Simulation summary

With DFT (PBEsol), we obtain for WO3 (tungstia) (P4/nmm) a V/N of 13.9 Å3/atom. Experiment gives it a volume of 13.83 Å³/atom (diffraction). Calculations on α-elemental tin with GFN1-xTB (tight binding) yield a V/N of 34.4 Å3/atom. When it is measured, the volume is 34.19 Å³/atom (diffraction). With SevenNet-l3i5 (machine-learned potential), we obtain for PbFe2TiO6 (R3) a V/N of 12.0 Å3/atom. With DFT (PBE), we obtain for ordered Hf0.75Zr0.25O2 (P-42m) (uniaxial [001] strain of +1%) a V/N of 11.4 Å3/atom. Calculations on Ag2CO3 (disilver carbonate) (C2/m) with r2SCAN meta-GGA yield a V/N of 12.8 Å3/atom. Experimentally, Ag2CO3 (P21/m) has a volume of 12.57 Å³/atom (diffraction). With PET-OMAD-S (machine-learned potential), we obtain for SiTa (I-4m2) a V/N of 16.4 Å3/atom. With PET-OMAD-S (machine-learned potential), we obtain for LiNbS3 (R-3c) (16 GPa) a V/N of 16.3 Å3/atom. With DFT-LDA, we obtain for TaVO5 (P2/m) (15 GPa) a V/N of 10.8 Å3/atom. Measurements on TaVO5 (Pnma) at ambient pressure find a volume of 16.19 Å³/atom (diffraction). Calculations on ordered In0.25Ga0.75Sb (R3m) with PBE+D3(BJ) yield a V/N of 30.4 Å3/atom. Calculations on LuGaAl2O6 (C2/m) with SevenNet-0+D3(BJ) (machine-learned potential) yield a V/N of 11.4 Å3/atom. With DFT-LDA, we obtain for ordered MoSe1.5Te0.5 (P3m1) (-3% isotropic strain within the (0001) plane) a V/N of 20.0 Å3/atom. Calculations on CoPd3 (P-6m2) (2 GPa) with DFT-LDA yield a V/N of 13.2 Å3/atom.